First-principles data

Task: estimate the PBE+D3 result for Rb2In2(Te4O10)(TeO3)2 (space group P-1, triclinic).
Answer: volume 18 Å³/atom
In experiments on it, the volume is 17.27 Å³/atom (298 K, diffraction).

Task: estimate the PBEsol, at 300 K with vibrations, on the crystal relaxed again in that result for filled skutterudite PrFe4P12.
Answer: volume 14 Å³/atom
Measurements on it find a volume of 14.03 Å³/atom (diffraction).

Task: estimate the rVV10 result for TmNi2B2C (space group I4/mmm, tetragonal).
Answer: volume 11 Å³/atom

Task: estimate the PBE0 result for cubic Gd2O3.
Answer: volume 16 Å³/atom
When it is measured, the volume is 15.70 Å³/atom (diffraction).

Task: estimate the PET-OMATPES (a learned potential that was trained on r²SCAN), at its own relaxed structure and not DFT's result for Re2Al (space group I4/mmm).
Answer: volume 14 Å³/atom

Task: estimate the DFT-r2SCAN result for L12 FePd3 (space group Pm-3m, cubic).
Answer: volume 14 Å³/atom

Task: estimate the BEEF-vdW result for Cr2GaC (space group P63/mmc, hexagonal).
Answer: volume 11 Å³/atom

Task: estimate the SCAN result for TlBiTe2 (space group R-3m, rhombohedral).
Answer: volume 35 Å³/atom